Computed values

In the lab, undoped Sn2TiO4 (P42/mbc) shows a band gap of 1.5 eV (powder, surface photovoltage spectroscopy).
Task: estimate the HISS result for a W dopant on a Ti site in Sn₂TiO₄ (P4₂/mbc) (1 in 4) (remark: doubtful: the moment doesn't fit the electron count, so bands are partly filled on this k-mesh).
Answer: calculated largest energy gap near the Fermi level 0.245 eV, calculated energy of the lowest unoccupied state relative to the highest occupied state 0.000 eV, total spin magnetic moment of the cell 1 μB and maximum spin magnetic moment on a single atom 0.454 μB

Task: estimate the r²SCAN-L result for GaPSSe₃ (P1).
Answer: calculated largest energy gap near the Fermi level 1.901 eV and calculated energy of the lowest unoccupied state relative to the highest occupied state 1.901 eV

Q: What does LC-ωPBE give for WMo₂Te₆ (P6̄m2)?
A: The calculated largest energy gap near the Fermi level is 5.261 eV and the calculated energy of the lowest unoccupied state relative to the highest occupied state is 5.261 eV.

In the lab, undoped MgGeO3 (Pbca) shows an optical gap of 5.68 eV (polycrystal, 295 K, diffuse reflectance).
Task: estimate the HSE06 hybrid DFT result for an Au dopant on a Ge site in post-perovskite magnesium metagermanate (Cmcm) (1 in 6).
Answer: calculated largest energy gap near the Fermi level 1.303 eV, calculated energy of the lowest unoccupied state relative to the highest occupied state 1.303 eV, total spin magnetic moment of the cell 1 μB and maximum spin magnetic moment on a single atom 0.402 μB